DFT results

Within revPBE, tin silicide (SnSi2) in #191 (at 3 GPa) is found to have a calculated band gap of 0.00 eV.
Within r²SCAN, rock-salt NbC (at 4.5 GPa) is found to have a calculated band gap of 0.00 eV. As measured, NbC (NaCl type, Fm-3m) at ambient pressure has a band gap of 0 eV (a metal, no gap).
Li2ZrSeO6 in R3 was studied in LDA, where its calculated band gap equals 2.20 eV.
HfSiC2 in #160 (+0.5% strain applied along the [1-100] axis) was studied in HSE06@PBE, where its calculated band gap equals 2.03 eV.
zinc tin oxide (ZnSnO2) in #99 was studied in HSE06@PBE, where its calculated band gap equals 2.37 eV.
the Mn-Fe-Ni compound MnFeNi6 in #123 ((110) biaxial strain, ε = +2.4%) was studied in PW91, where its calculated band gap equals 0.00 eV.
Ge2ZrTiO8 in P-42m (on the lattice of Hf2ZrTiO8) was studied in HSEsol, where its calculated band gap equals 1.22 eV.
Within HSE06@PBE, Ta3NbO10 in Cm (+1.5% biaxial strain in the (100) plane) is found to have a calculated band gap of 3.77 eV.
ZnMgSi2O6 in #15 ([100]–[010] shear strain: +0.75%) was studied in HSE06+D3(BJ) (remark: doubtful: the cell may not be fully relaxed), where its calculated band gap equals 5.97 eV.
defect stannite In2ZnSe4 was studied in HSE06@PBE, where its calculated band gap equals 1.68 eV. As measured, In2ZnSe4 (I-42m) has a band gap of 1.82 eV (film, 293 K, optical absorption).
CdSnO2 in P4mm was studied in HSE06@PBE, where its calculated band gap equals 1.12 eV.
the Ir-Ag-Cu compound IrAgCu in #156 was studied in PBEsol, where its calculated band gap equals 0.00 eV.
Within PBEsol, Co3Pd3GeSi2 in #174 (nonmagnetic calculation) is found to have a calculated band gap of 0.00 eV.
Within PBEsol, V2GeO4F2 in #62 ((100) biaxial strain, ε = +1%) is found to have a calculated band gap of 0.00 eV.
Within PBE+D4, α-quartz SiO2 in P3221 (+1% biaxial strain in the (0001) plane) is found to have a calculated band gap of 5.77 eV. Experiment gives unstrained SiO2 (quartz, P3121) a band gap of 9.0 eV (approximate).
ordered Sn0.75Ge0.25Se in #6 ((001) biaxial strain, ε = -0.5%) was studied in HSE06@PBE, where its calculated band gap equals 0.83 eV.
ordered Mg0.5Zn0.5O in #187 (-0.8% strain applied along the [0001] axis) was studied in GW (G0W0 from PBEsol), where its calculated band gap equals 3.01 eV. As measured, Mg0.5Zn0.5O (alloy) has a band gap of 4.5 eV (film).
Within PBE0@PBE, SnMgSSe in #187 is found to have a calculated band gap of 1.92 eV.
Within TPSS, LuYSi2O7 in #5 (+1.6% [001] uniaxial strain, lateral dimensions fixed) is found to have a calculated band gap of 5.06 eV.
HgSiBi2 in #156 (at 3 GPa) was studied in revPBE, where its calculated band gap equals 0.00 eV.
sederholmite (NiSe) (at 7.5 GPa) was studied in PBEsol, where its calculated band gap equals 0.00 eV.
Within PBE, the Nb-Mo compound NbMo3 in #221 is found to have a calculated band gap of 0.00 eV.
Within HSE06+D4, magnesium zinc oxide (Mg6ZnO7) in #166 (-1% strain applied along the [11-20] axis) is found to have a calculated band gap of 5.41 eV.
Within r²SCAN, SnGe3SSe3 in #160 is found to have a calculated band gap of 0.47 eV.